According to HSE06, the (010) Ir6NbTi5 surface (space group Immm) (10.5 Å film) (remark: doubtful: it includes the strain energy of another functional's geometry) has a surface energy of 3.12 J/m2.
At the HSE06 level, the (100) CaMgSb2 surface (space group Pmmn) (4.4 Å film) shows an ionization energy of 4.62 eV.
At the r2SCAN level, a neutral Rh vacancy in Mg6RhPt (space group C2/m) (32-atom cell) shows a density of states within about 0.4 eV of the Fermi level of 0.349 states/eV per atom.
According to r2SCAN, a C substitutional on B (CB) in B2CrTa2 (space group P4/mbm) (1 in 12) has a density of states within about 0.4 eV of the Fermi level of 0.264 states/eV per atom.
According to LDA, a Se substitutional on Sb (SeSb) in Al2GaP2Sb (space group Imm2) (1 in 5) (remark: doubtful: it includes the strain energy of another functional's geometry) has a substitution energy of -0.54 eV.
At the PBEsol level, tetrataenite (FeNi) shows a volume of 10.8 Å³/atom. In experiments on FeNi (P4/mmm), the volume is 11.49 Å³/atom (diffraction).
At the PBEsol+U level, CaHfO8V2 (space group I-4m2) shows a computed smallest direct gap of 2.815 eV.
At the r2SCAN+rVV10 level, Mo substituting for Co in Co3Si (space group P63/mmc) (1 in 18) shows a density of states within about 0.4 eV of the Fermi level of 1.015 states/eV per atom.
At the PET-OMat-S (machine-learned potential) level, Ca3Sn (space group P6_3/m) shows a bulk modulus of 22 GPa.
According to WC, the (11-20) BiKSSe surface (space group R3m) (6.2 Å film) has an electron affinity of 3.34 eV.
At the r2SCAN+D3(BJ)-ATM level, a neutral In vacancy in InGa3Te2Se2 (space group R3m) (32-atom cell) (remark: doubtful: the moment doesn't fit the electron count, so bands are partly filled on this k-mesh) shows a net spin moment of the cell of 0.704 μB and a largest spin moment on one atom of 0.148 μB.
At the PBEsol+DMFT level, Co2FeNi (space group P3m1) shows a largest lasting moment of a d shell in the paramagnet of 1.526 μB and a largest instantaneous moment of a d shell of 2.263 μB.
According to r2SCAN+SOC, HfAu4Ga (space group Cmmm) (remark: doubtful: it includes the strain energy of another functional's geometry) has an energy of formation of -0.39 eV/atom.
At the HSE06 level, Br4CuGa (space group I-4) shows a computed widest gap near the Fermi level of 3.501 eV and a computed gap between filled and empty levels of 3.501 eV.
According to HSE06, the (0001) cobalt surface (space group P6/mmm) (8.8 Å film) has a computed band gap of 0.00 eV. As measured, bulk Co (phase not stated) has a band gap of 0 eV (a metal, no gap).
At the vdW-DF2 level, a W substitutional on Zr (WZr) (site 1 of 2) in Hf2N5NbZr2 (space group C2) (1 in 6) (remark: doubtful: it includes the strain energy of another functional's geometry) shows a substitution energy of 3.62 eV.
According to PBEsol, a W substitutional on Ta (WTa) (8-fold site) in Al3Ta4 (space group P6/mmm) (1 in 16) has a substitution energy of 0.41 eV.
At the HSE06+D3(BJ) level, a 2D sheet of HfS2Se2V (space group Cm) (1 layer) shows a density of states within about 0.2 eV of the Fermi level of 0.186 states/eV per atom, a spin polarisation near the Fermi level of 50.98 % and a largest spin moment on one atom of 1.546 μB.
At the rMS-RPBEl level, a Pb substitutional on Sn (PbSn) in stannite Cu2HgSe4Sn (1 in 5) (remark: doubtful: it includes the strain energy of another functional's geometry) shows a substitution energy of 0.52 eV.
At the r2SCAN+SOC level, a neutral N interstitial in Y3SeS2 (space group P-3m1) (24-atom cell) shows a density of states within about 0.4 eV of the Fermi level of 0.382 states/eV per atom.
According to SOGGA, the (100) cobalt digermanide surface (space group C2/m) (7.2 Å film) has a density of states within about 0.2 eV of the Fermi level of 0.565 states/eV per atom.
According to r2SCAN, Ni6InPdSn3Sb (space group Pmm2) has a volume of 16.5 Å³/atom.
According to r2SCAN, Hg3Zn3Se2Te4 (space group Pmm2) has a lattice constant a of 4.369 Å, a lattice constant b of 4.384 Å and a lattice constant c of 18.63 Å.
At the DD-PBE0 level, a neutral S vacancy (next to 1 Hg and 3 Zn) in HgZn4S5 (space group I-4) (30-atom cell) shows a computed widest gap near the Fermi level of 3.122 eV and a computed gap between filled and empty levels of 3.122 eV.